1. orthorhombic Al15As4P12Si (Imm2, #44): DFT-HSE06 (remark: doubtful) largest local spin magnetic moment μ_spin 0.000 Bohr magnetons
2. Cs2Li3Br5 (C2/m), Te substituting for Br (4-fold site), 1 in 15: CAM-B3LYP (remark: doubtful) calculated max. energy gap near EF 4.553 eV
3. L12 Pt3In (Pm-3m), (311) surface, 6.0 Å film: DFT-PBEsol electronic density of states near the Fermi level (within about 0.2 eV) 0.870 states/eV per atom
4. tetragonal Co4Ge6Ti (001) (I-42m, #121), 12.7 Å film: DFT-r2SCAN work function φ 5.06 eV
5. T′-CuLa2O4: DFT-r2SCAN electronic density of states near the Fermi level (within about 0.4 eV) 0.135 states/eV per atom
6. NiSbTe (P213), (001) surface, 12.5 Å film: DFT-r2SCAN electronic density of states near the Fermi level (within about 0.2 eV) 0.471 states/eV per atom
7. Mg2Ir3Zn3 (Amm2), neutral N interstitial, 24-atom cell: DFT-r2SCAN largest displacement of a host atom 0.228 angstrom
8. rhombohedral Ca3GeN3 (R-3, #148), point defect C_N, 1 in 12: DFT-r2SCAN total magnetic moment per cell 0.926 Bohr magnetons, largest local spin magnetic moment μ_spin 0.220 Bohr magnetons
9. orthorhombic CdCu2GeSe2Te2 (Fmm2, #42), point defect As_Te, 1 in 8: DFT (LDA) energy of substitution 0.50 eV
10. tetragonal double perovskite Ba2O6TaY: mBJ calculated bandgap 4.75 eV [experimental value: Ba2O6TaY (Fm-3m): band gap = 4.6 eV (powder, diffuse reflectance)]
11. Pd2AgSn4 (R-3m), (10-11) surface, 7.5 Å film: DFT-HSE06 work function φ 4.30 eV
12. rhombohedral AlBiO6Ru2 (R3, #146), point defect Ge_Al, 1 in 4: DFT-HSE06 total magnetic moment per cell 7 Bohr magnetons, largest local spin magnetic moment μ_spin 1.262 Bohr magnetons
13. Nb5Pd4Au (P4/mmm), (110) surface, 5.9 Å film: DFT-HSE06 electronic density of states near the Fermi level (within about 0.2 eV) 0.619 states/eV per atom
14. orthorhombic AsCoSc2 (110) (Amm2, #38), 7.8 Å film: DFT-HSE06 electron affinity χ 3.57 eV
15. tetragonal Cl5Fr2MoO (100) (I4mm, #107), 7.3 Å film: DFT-HSE06 valence band maximum below the vacuum level 6.72 eV
16. PtNiCu3 (Imm2), (110) surface, 8.4 Å film: DFT-PBEsol work function φ 5.23 eV
17. orthorhombic ClOTi (Pmmn, #59), free-standing 2D crystal, 1 layer: r²SCAN+D3(BJ) electronic density of states near the Fermi level (within about 0.2 eV) 0.530 states/eV per atom
18. Sc6P3As2Sb (P-1), Mg substituting for Sc (next to 2 As, 3 P and 1 Sb), 1 in 18: DFT-r2SCAN length of lattice vector a 3.850 angstrom, b 7.778 angstrom, c-axis lattice parameter 8.652 angstrom, mean dopant-site bond length (CN = 6) 2.769 angstrom, atomic volume change ΔΩ/Ω0 0.290 %
19. rhombohedral BaPtSrZn (R3m, #160), neutral point defect Sr_Pt, 28-atom cell: BEEF-vdW electronic density of states near the Fermi level (within about 0.4 eV) 0.825 states/eV per atom
20. AlC2Ta3 MAX phase, point defect Ti_Ta (3-fold site), 1 in 24: DFT-r2SCAN electronic density of states near the Fermi level (within about 0.4 eV) 0.221 states/eV per atom
21. orthorhombic Ca2Ir3P4Rh (C222, #21), point defect As_P (site 1 of 3), 1 in 12: DFT (LDA) electronic density of states near the Fermi level (within about 0.4 eV) 0.458 states/eV per atom
22. tetragonal CuInMgTi (P4mm, #99): BLYP electronic density of states near the Fermi level (within about 0.2 eV) 0.796 states/eV per atom, average vF 2.765 10⁵ m/s
23. rhombohedral CsPrS2 (11-20) (R-3m, #166), 8.4 Å film: DFT-PBEsol E_surf 0.56 J/m2
24. monoclinic Ga8Ru3Y3 (C2/m, #12), point defect Fe_Ru (4-fold site), 1 in 6: DFT-PBEsol energy of substitution 0.57 eV
25. In7PbO12 (P1), close pair: DFT-PBEsol (remark: doubtful: the reference from which the result counts may be unsound) pair binding energy (negative = bound) -0.171 eV
26. tetragonal PtSi2Ti2 (P4/mbm, #127): rev-vdW-DF2 (remark: doubtful: it includes the strain energy of another functional's geometry) formation energy from the elements -0.87 eV per atom
27. Mg3Y3Cu2Ga (P-62m): HISS (remark: doubtful) electronic density of states near the Fermi level (within about 0.2 eV) 0.498 states/eV per atom
28. MgFe2Pd9 (P4/mmm): OFR2 electronic density of states near the Fermi level (within about 0.4 eV) 0.833 states/eV per atom, spin polarisation of the electronic states near the Fermi level -24.84 %, largest local spin magnetic moment μ_spin 3.290 Bohr magnetons
29. Ta3ReSe8 (Imm2), neutral Re-on-Ta antisite (site 2 of 2), 24-atom cell, from the pure elements: rVV10 defect formation energy 0.82 eV
30. Ni2CuAl4 (R3m), (11-20) surface, 6.9 Å film: PET-OMat-S (machine-learned potential) E_surf 1.33 J/m2
31. SrAl4O7 (C2/c), Hg substituting for Al (site 1 of 2), 1 in 16: PBEsol+D3 total magnetic moment per cell 1 Bohr magnetons, largest local spin magnetic moment μ_spin 0.199 Bohr magnetons
32. trigonal AgAu (P-3m1, #164): r²SCAN+rVV10+SOC (remark: doubtful: it includes the strain energy of another functional's geometry) formation energy from the elements -0.03 eV per atom [experimental value: Ag0.5Au0.5 (alloy, Fm-3m): formation enthalpy = -0.95 kcal/mol (solid solution)]